SrCaSn2O6 (Imm2, orthorhombic) | DFT (PBE) | calculated lowest direct bandgap: 2.444 eV
hexagonal-diamond Ge (P63/mmc) | LAK | calculated lowest direct bandgap: 0.198 eV
cubic SrF2 (Fm-3m, cubic) | GW (G₀W₀@LDA) | calculated lowest direct bandgap: 10.41 eV
Pb2ZrTiO6 (P4/mmm) | rSCAN | calculated lowest direct bandgap: 1.976 eV
zincblende BeSe (F-43m, cubic), +1.5% shear strain between [110] and [001] | GW (G₀W₀@PBE) | calculated lowest direct bandgap: 5.720 eV [observed: unstrained BeSe (zincblende, F-43m): smallest direct gap 5.5 eV (direct gap at zone centre)]
GaBCO, sheet | HSE03 | calculated lowest direct bandgap: 2.505 eV
Hf2ZrO6 (Immm) | DFT (PBE) | calculated lowest direct bandgap: 3.558 eV
beta-Si3N4 (P6_3/m, hexagonal) | DFT (PBEsol) | calculated lowest direct bandgap: 4.313 eV [observed: Si3N4 (Fd-3m): band gap 4.85 eV (powder, soft X-ray emission and absorption)]
Li4SrN2 (I4_1/amd, tetragonal) | DFT (r2SCAN) | calculated lowest direct bandgap: 1.631 eV
PbMg5S3Se3 (Cm, monoclinic), at 2 GPa | DFT (PBEsol) | calculated lowest direct bandgap: 2.457 eV
galena (PbS) (Fm-3m, cubic), +1.5% biaxial strain in the (001) plane, other dimensions held | GW (G₀W₀@PBE) | calculated lowest direct bandgap: 0.902 eV [observed: unstrained PbS (rocksalt, Fm-3m): smallest direct gap 0.41 eV (300 K, direct)]
SiO2 (P6_422, hexagonal), +4.5% uniaxial strain along [1-100] | DFT (PBE) | calculated lowest direct bandgap: 5.688 eV [observed: unstrained SiO2 (P42/mnm): optical gap 8.75 eV (single crystal, 290 K, optical absorption threshold)]
Mg3CdZn4O8 (Pm, monoclinic), +2.4% biaxial strain in the (001) plane, other dimensions held | vdW-DF2 | calculated lowest direct bandgap: 1.548 eV
wurtzite CuCl, -2% uniaxial strain along [1-100] | hybrid DFT (HSE06) | calculated lowest direct bandgap: 2.375 eV [observed: unstrained CuCl (F-43m): band gap 3.4 eV]
GeCN2O (P2_1, monoclinic), +1.5% shear strain between [100] and [010] | DFT (LDA) | calculated lowest direct bandgap: 4.046 eV
KLiSnN2 (P-4m2, tetragonal), +1% biaxial strain in the (100) plane, other dimensions held | DFT (r2SCAN) | calculated lowest direct bandgap: 0.936 eV
Cs2TlSbBr6 (Fm-3m, cubic) | HSE06@PBE | calculated lowest direct bandgap: 1.693 eV
Cd2ZnS2Se (Imm2, orthorhombic), -3.6% uniaxial strain along [010] | HSE06@PBE | calculated lowest direct bandgap: 2.009 eV
PbAl2ZrO6 (R32, rhombohedral) | DFT (r2SCAN) | calculated lowest direct bandgap: 3.183 eV
LaAlO3 (I4/mcm, tetragonal) | GW (G₀W₀@PBE) | calculated lowest direct bandgap: 4.928 eV [observed: LaAlO3 (R-3c): band gap 5.6 eV (single crystal, optical measurement)]
BiSBr, isolated sheet, +1.5% biaxial strain in its plane | HSEsol | calculated lowest direct bandgap: 2.265 eV
Pb2HfSnO6 (Amm2, orthorhombic) | DFT (r2SCAN) | calculated lowest direct bandgap: 2.811 eV
HfZrGe2O8 (P422), -2.4% biaxial strain in the (001) plane | DFT (PBEsol) | calculated lowest direct bandgap: 3.747 eV
W2MoO9 (Cmmm), -1% biaxial strain in the (001) plane | HSE06@PBE | calculated lowest direct bandgap: 2.671 eV